cubic KBr (potassium bromide) in Pm3̄m, no. 221 | GW (G0W0 from PBEsol) | theoretical band gap Eg: 6.45 eV; vs expt.: KBr (rock salt, Fm-3m): band gap 7.4 eV (mostly low-temperature values)
tetragonal CdHgTe₂ in P4̄m2, no. 115, -1% (100) biaxial strain | DFT (PBEsol) | theoretical band gap Eg: 0.00 eV
Mg2Si in Fm-3m | HSE06 hybrid DFT | theoretical band gap Eg: 0.58 eV; vs expt.: band gap 0.77 eV (cubic)
ScPb2SbS6 in Fm-3m | optB86b-vdW | theoretical band gap Eg: 0.00 eV
Si2GeSn in P-4m2, -1% uniaxial strain along [001] | HSE06@PBE | theoretical band gap Eg: 0.72 eV
trigonal Ca₂F₆Sr in P3̄m1, no. 164, -3.6% (0001) biaxial strain | r2SCAN meta-GGA | theoretical band gap Eg: 8.03 eV
cubic K₃Na₄RbTe₄ in P4̄3m, no. 215 | DFT (PBEsol) | theoretical band gap Eg: 2.02 eV
tetragonal MgZrO₃ (magnesium zirconate) in I4/mcm, no. 140 | DFT (PBEsol) | theoretical band gap Eg: 1.88 eV
cubic lead titanate in Pm3̄m, no. 221, Pmmm prior to relaxation | LDA+U | theoretical band gap Eg: 1.93 eV
WS2 in P63/mmc | PBE+D3(BJ) | theoretical band gap Eg: 0.88 eV; vs expt.: band gap 1.38 eV
trigonal SeSiSr₃ in P3m1, no. 156, P = 1 GPa | DFT (PBE) | theoretical band gap Eg: 0.58 eV
tetragonal Bi₂O₂Se (bismuth oxyselenide) in I4/mmm, no. 139 | r2SCAN meta-GGA | theoretical band gap Eg: 0.82 eV
cubic BaSnO3 in Pm-3m, +1% uniaxial strain along [111], other dimensions held | PBE0@PBE | theoretical band gap Eg: 3.17 eV; vs expt.: unstrained BaSnO3 (cubic perovskite, Pm-3m): band gap 2.95 eV (single crystal, optical transmission)
HfZrSe4 in C2/m | PBE0@PBE (remark: doubtful: the step to a band edge, which was taken from another method's bands, may not hold here) | theoretical band gap Eg: 1.49 eV
tetragonal HfN₂Zr in P4/mmm, no. 123 | r2SCAN meta-GGA | theoretical band gap Eg: 0.00 eV
trigonal C₄Si₂Ta₃Ti₃ in P3m1, no. 156, +4.5% (101̄0) biaxial strain | DFT (PBEsol) | theoretical band gap Eg: 0.00 eV